Calculated properties

Crystal & Symmetry & Case & Theory & Remark & Result & experiment \\
\hline
InNaSe2 & P-3m1 & -3% (0001) biaxial strain & DFT (r2SCAN) & - & average volume per atom 23.1 Å³/atom & unstrained InNaSe2 (R-3m): volume = 23.79 Å³/atom (diffraction) \\
TiTa4 & R-3m & -3.6% biaxial strain in the (0001) plane & DFT (PBEsol) & without LO-TO splitting & highest optical phonon frequency at Γ 201 cm^-1 & - \\
zinc-blende ZnO & - & -2.4% uniaxial deformation along [110], cell otherwise fixed & DFT-LDA & - & theoretical min. direct gap 0.628 eV & unstrained ZnO (zinc blende, F-43m): band gap = 3.27 eV \\
CaLiN & Pnma & - & DFT-LDA & - & theoretical min. direct gap 1.436 eV & - \\
CoPtCu & Imm2 & - & OFR2 & - & E_f -0.03 eV atom⁻¹ & - \\
InKC2O6 & R-3 & +1.6% biaxial strain in (0001), no Poisson relaxation & DFT (PBEsol) & - & theoretical min. direct gap 3.900 eV & - \\
SnMn3Nb2 & R-3m & lattice fixed to that of Nb2Mn3Ge & DFT (PBEsol) & - & min. optical phonon freq. at Γ (imag. as negative) 81.59 cm^-1 & - \\
Sc4Nb3Se & Cmmm & - & hybrid DFT (HSE06) & - & average volume per atom 21.0 Å³/atom & - \\
InV2 & I4/mmm & -2% (001) biaxial strain & DFT-LDA & - & density of states within about 0.2 eV of the Fermi energy 0.664 states/eV per atom; average electron speed at the Fermi level 3.654 10⁵ m/s; E(ε) − E(0) 11.90 meV/atom; average of the two in-plane principal stresses (tension taken as positive) -6.358 GPa & - \\
Zn2SeCl2 & P-3m1 & - & SevenNet-0+D3(BJ) (machine-learned potential) & - & average volume per atom 20.3 Å³/atom & - \\
ZrCdAg2S4 & I-42m & - & MN15-L & - & hole effective mass (harmonic mean over directions) 1.565 mₑ & - \\
AlB3As2P2 & Fmm2 & - & HISS & - & empirically estimated Vickers hardness 16.89 GPa; longitudinal sound velocity v_l (polycrystalline) 8.600 km s⁻¹; transverse sound velocity v_t of the polycrystalline aggregate 5.363 km s⁻¹; Debye temperature from elastic constants 722.0 K & - \\
GaBNSb & P3m1 & - & DFT (PBEsol) & without LO-TO splitting & highest optical phonon frequency at Γ 843 cm^-1 & - \\
PtRh3 & I4/mmm & - & r²SCAN+SOC & - & average volume per atom 14.1 Å³/atom & - \\
calcium metaphosphate (CaP2O6) & C2/m & - & optPBE-vdW & - & min. optical phonon freq. at Γ (imag. as negative) -490.6 cm^-1 & - \\
AlAg8 & I4/mmm & +1.5% (110) biaxial strain & DFT (PBEsol) & without LO-TO splitting & highest optical phonon frequency at Γ 203 cm^-1 & - \\